{"compound": "Rb4Fe3Cl12", "space_group": "I4/mmm", "method": "HSE06", "computed band-gap energy [eV]": 1.94}
{"compound": "zinc-blende magnesium sulphide", "method": "r2SCAN+rVV10", "computed band-gap energy [eV]": 4.12}
{"compound": "Br4PdPt", "space_group": "R3m, rhombohedral", "method": "HSE06+D3", "computed band-gap energy [eV]": 2.29}
{"compound": "K2RhTe2", "space_group": "Immm, orthorhombic", "method": "r2SCAN+rVV10", "computed band-gap energy [eV]": 0.00}
{"compound": "beta-silylpotassium", "method": "r2SCAN", "computed band-gap energy [eV]": 2.33}
{"compound": "BaCO3", "space_group": "R-3c", "method": "PBE0", "computed band-gap energy [eV]": 6.75}
{"compound": "CdRuZr2", "space_group": "Fm-3m, cubic", "method": "r2SCAN", "computed band-gap energy [eV]": 0.00}
{"compound": "Lu2S2Se", "space_group": "Immm, orthorhombic", "method": "HSEsol", "computed band-gap energy [eV]": 2.52}
{"compound": "CaN2Sn", "space_group": "I41/amd, tetragonal", "method": "HSE06", "computed band-gap energy [eV]": 2.20, "experiment": "CaN2Sn (R-3m): band gap 2.3 eV (UV-vis diffuse reflectance)"}
{"compound": "magnesium hydroxyfluoride", "space_group": "P21/m, monoclinic", "method": "vdW-DF3-opt2", "computed band-gap energy [eV]": 4.80}
{"compound": "CsPaS3", "space_group": "Cmcm, orthorhombic", "method": "HSE06", "computed band-gap energy [eV]": 2.54}
{"compound": "Au2CdSiTe4", "space_group": "I-4, tetragonal", "method": "HSE06", "computed band-gap energy [eV]": 0.56}
{"compound": "Al8Ca2Co3Zn6", "space_group": "R-3m, rhombohedral", "method": "r2SCAN", "computed band-gap energy [eV]": 0.00}
{"compound": "iron palladium", "space_group": "Fd-3m, cubic", "method": "r2SCAN", "computed band-gap energy [eV]": 0.00}
{"compound": "Ba2LaNbO6", "space_group": "C2/m, monoclinic", "method": "r2SCANh", "computed band-gap energy [eV]": 4.44}
{"compound": "Cs3O4Sb", "space_group": "I-43m, cubic", "method": "r2SCAN", "computed band-gap energy [eV]": 3.57}